First-principles data

Formula	Symmetry	System	Theory	Remark	Result	observed
RuNiZnGa	F-43m	-	PET-OMat-S (machine-learned potential)	-	V/N 13.1 Å³ per atom	-
tin(IV) oxide	Pbca	-	DFT (r2SCAN)	-	softest optical mode frequency at q = 0 (negative if unstable) 94.31 cm^-1	-
Cs<sub>2</sub>CoRhS<sub>4</sub>	Imm2	-	DFT (PBEsol)	-	formation enthalpy -0.72 eV/atom	-
V<sub>3</sub>Mo<sub>5</sub>	P4/mmm	-1% biaxial strain in the (001) plane	SevenNet-0 (machine-learned potential)	-	V/N 14.8 Å³ per atom	-
Si<sub>2</sub>CGe	Pmm2	-1.5% uniaxial strain along [010]	GFN1-xTB (tight binding)	-	density of states within about 0.2 eV of the Fermi energy 0.099 states/eV per atom; strain energy E<sub>s</sub> 1.439 meV per atom; axial stress under uniaxial loading (tensile positive) -1.973 GPa	-
Ba<sub>8</sub>SbAs<sub>3</sub>	Amm2	-	rVV10	doubtful: it includes the strain energy of another functional's geometry	Ba<sub>2</sub>As–Ba<sub>2</sub>Sb mixing energy (I4/mmm endmembers as reference) 7.202 meV per atom	-
Rb<sub>2</sub>K<sub>2</sub>AuICl<sub>2</sub>	P2/m	-	r²SCAN+SOC	-	average electron effective mass 0.65 m_0	-
TeAsCl	P63mc	-1.2% uniaxial strain along [1-100]	r²SCAN+D3(BJ)	-	softest optical mode frequency at q = 0 (negative if unstable) 24.38 cm^-1	-
Sc<sub>2</sub>HgAl	P4/mmm	-	DFT (r2SCAN)	-	density of states within about 0.4 eV of the Fermi energy 0.667 states/eV per atom; highest phonon frequency at q = 0 for the cell used in the calculation 293.1 cm^-1	-
MoPt<sub>3</sub>Zn<sub>2</sub>	P4/mmm	-	r²SCAN+D3(BJ)-ATM	-	formation enthalpy -0.51 eV/atom	-
Ga<sub>7</sub>P<sub>2</sub>As<sub>5</sub>	R3m	-	DFT (PBEsol)	doubtful	mean clamped-ion dielectric constant 12.85; mean κ<sub>lat</sub> (T = 300 K) 29.27 W/mK; lattice contribution to the thermal conductivity normal to the c axis at room temperature 31.27 W/mK; lattice contribution to the c-axis thermal conductivity at room temperature 25.27 W/mK; directionally averaged lattice thermal conductivity at room temperature without isotope scattering 29.83 W/mK; mean long-wavelength refractive index 3.584	-
La<sub>2</sub>Ir<sub>2</sub>GeSi	P4mm	-	DFT (r2SCAN)	-	theoretical energy band gap 0.00 eV	-
Tl3BiTe4	I4/mmm	-	PET-OMat-S (machine-learned potential)	-	bulk elastic modulus 29 GPa	-
FeB-type lanthanum monosilicide	-	-	DFT (r2SCAN)	-	V/N 25.9 Å³ per atom	volume = 25.16 Å³/atom (diffraction)
BaMg<sub>2</sub>O<sub>3</sub>	Immm	-	rigid-ion Morse (force field)	-	V/N 13.3 Å³ per atom	-
BaRh<sub>2</sub>GaAs	I4mm	+1% biaxial strain in the (100) plane, other dimensions held	MS-PBEl	-	theoretical energy band gap 0.00 eV	-
CaLaCu	Cmcm	on the lattice of CaLaNi	DFT (PBEsol)	without LO-TO splitting	top zone-centre optical mode 173 cm^-1	-
GdAuF6	R-3	-	hybrid DFT (HSE06)	doubtful: the cells may be in different spin or electronic states, so their differences needn't come from the stated change	softest optical mode frequency at q = 0 (negative if unstable) 49.26 cm^-1	-
Sr<sub>5</sub>MgSe<sub>4</sub>S<sub>2</sub>	C2/m	-	r²SCAN+D4	doubtful: it includes the strain energy of another functional's geometry	Sr<sub>5</sub>MgS<sub>6</sub>–Sr<sub>5</sub>MgSe<sub>6</sub> mixing energy (C2/m endmembers as reference) 7.293 meV per atom	-
Hf<sub>3</sub>TiRh<sub>4</sub>Sb<sub>4</sub>	P-43m	-	DFT (r2SCAN)	-	softest optical mode frequency at q = 0 (negative if unstable) 104.5 cm^-1	-
NaGeAs	R3m	-	DFT (r2SCAN)	-	theoretical energy band gap 0.57 eV	-
HfIn<sub>2</sub>Ga	I-4m2	-	PET-OMat-S (machine-learned potential)	without LO-TO splitting	top zone-centre optical mode 161 cm^-1	-
Ti<sub>2</sub>TaNi	P4/mmm	on the lattice of Ti2MoNi	PET-OMat-S (machine-learned potential)	without LO-TO splitting	top zone-centre optical mode 285 cm^-1	-
ZrF4	Fddd	on the lattice of PtF4	DFT (PBEsol)	-	low-frequency dielectric constant 13.0	-
GaAl<sub>4</sub>N<sub>5</sub>	I4/m	+1.5% uniaxial strain along [001]	AK13	-	theoretical energy band gap 4.24 eV	-
La6InAgZn4	I4/mmm	-	DFT (r2SCAN)	-	softest optical mode frequency at q = 0 (negative if unstable) 26.27 cm^-1	-
Ta2VC3	P4/nmm	-	BEEF-vdW	-	formation enthalpy -0.54 eV/atom	-
Mn<sub>6</sub>GaSn<sub>2</sub>Si<sub>3</sub>	Cmmm	at 8 GPa	DFT-LDA	-	density of states within about 0.4 eV of the Fermi energy 1.123 states/eV per atom; electron spin polarization in an energy window around E<sub>F</sub> 4.09 %; largest atomic spin magnetic moment 0.975 Bohr magnetons	-
TaPdAl	I4mm	-	DFT (r2SCAN)	-	ρ<sub>ph</sub>(300 K) in the ab plane 14.71 uOhm cm; 300 K lattice-scattering resistivity along c 15.40 uOhm cm; λ<sub>ep</sub> 0.256; electron mean free path at room temperature 13.89 nm	-
Fr<sub>2</sub>CsBiH<sub>2</sub>F<sub>4</sub>	I4/mmm	-	PET-MAD-S 1.6 (machine-learned potential)	-	softest optical mode frequency at q = 0 (negative if unstable) -75.87 cm^-1	-
Nb<sub>3</sub>HfCN<sub>3</sub>	P4mm	-	hybrid DFT (HSE06)	-	density of states within about 0.2 eV of the Fermi energy 0.358 states/eV per atom	-
RhPt<sub>2</sub>Sn	P4/mmm	-1.2% uniaxial strain along [110]	DFT (PBEsol)	-	theoretical energy band gap 0.00 eV	-